First-principles data

LiNbO3-type LiTaO<sub>3</sub>; PBE; volume per atom: 11 Å³ per atom; vs experimental value: volume = 10.56 Å³/atom (diffraction)
In4PAs3 [Pmm2]; r²SCAN; calculated band gap: 0.5 eV
t-ZrO<sub>2</sub>; PBEsol; total (electronic + ionic) dielectric constant: 50; vs experimental value: static permittivity = 26 (tetragonal, ceramic, 298 K, at 100 kHz)
Ge<sub>7</sub>Si<sub>5</sub> [P3m1, trigonal], -3% (10-10) biaxial strain; PET-OMAD-S (machine-learned potential); strain energy E<sub>s</sub>: 19.76 meV/atom; mean biaxial stress (tension positive): -5.051 GPa
CdZn<sub>3</sub>O<sub>4</sub> [Amm2, orthorhombic]; vdW-DF2; directional harmonic mean hole mass ⟨1/m<sub>h</sub>*⟩⁻¹: 0.264 m_0
SnSiO<sub>4</sub> [P321, trigonal]; PBEsol; directional harmonic mean hole mass ⟨1/m<sub>h</sub>*⟩⁻¹: 1.526 m_0
Hf<sub>5</sub>TaN<sub>6</sub> [Amm2, orthorhombic], under biaxial strain of +1.6% in the (001) plane, other dimensions fixed; PBE (remark: doubtful); strain energy E<sub>s</sub>: 11.72 meV/atom
TiCuAl<sub>4</sub> [Amm2, orthorhombic], under biaxial strain of +1% in the (001) plane, other dimensions fixed; PBE; calculated band gap: 0.0 eV
PtSTe [P3m1], at 1 GPa; r2SCAN+D3(BJ); ΔV/V<sub>0</sub>: -1.827 %
CsCl-type CoFe; LDA; net magnetic moment μ: 2.2 Bohr magnetons per atom; vs experimental value: saturation moment per atom = 2.35 μB (CuZn type, 0 K, ordered state)
Ga<sub>2</sub>Al<sub>3</sub>P<sub>2</sub>As<sub>3</sub> [Cm, monoclinic], +2.4% (001) biaxial strain; PBE; lattice constant a: 21.23 Å; cell parameter along the b axis: 4.089 Å; lattice parameter c: 5.524 Å; density ρ: 3.649 g/cm3; average distance from each atom to its closest neighbor: 2.440 Å; shortest bond length from P to its first coordination sphere: 2.411 Å
B2 CsI, pressurized to 4.5 GPa; LDA; volume per atom: 37 Å³ per atom; vs experimental value: CsI (Pm-3m) at ambient pressure: volume = 47.62 Å³/atom (diffraction)